compound	symmetry	case	theory	result	experiment
Co3Si5	I4/m	-	DFT-r2SCAN	shear modulus 104 GPa; Young's modulus 267 GPa	-
LiCdIn3Bi4	P-43m	(210) surface	r2SCAN+rVV10	surface energy 0.5 J/m²	-
ScHfSi	Pmc21	-	DFT-r2SCAN	volume 19 Å³ per atom	-
TaNF2	P4/nmm	-	r2SCAN+rVV10	volume 11 Å³ per atom	-
CeReRuB6	Imm2	-	DFT-r2SCAN	formation energy -0.5 eV per atom	-
SrMgPF	P63mc	-	DFT-r2SCAN	theoretical band gap 2.5 eV	-
Hf3SbAs2(10-11) surface	P63/mmc	-	DFT-r2SCAN	surface energy 1.1 J/m²	-
LaBiRuO5	P21/c	-	r2SCAN+rVV10	density 8.61 g/cm³; energy above competing phases 40 meV/atom; cohesive energy 5.52 eV/atom; states at Fermi level 0.19 per eV per atom	-
Li6Ni2CuN3	R-3	-	r2SCAN+DMFT at 600 K with a fixed double counting, paramagnetic	paramagnet's gap by DMFT 0.0 eV	-
CuTi2S4	Pm	-	DFT-r2SCAN	density 3.78 g/cm³; cohesive energy 4.87 eV/atom; states at Fermi level 0.516 per eV per atom	-
Ca2SiO4	Pbam	-	DFT-r2SCAN	volume 11 Å³ per atom	Ca2SiO4 (P21/c): volume = 12.37 Å³/atom (diffraction)
LuFe6Co4Si2	Immm	-	DFT-r2SCAN	bulk modulus 161 GPa	-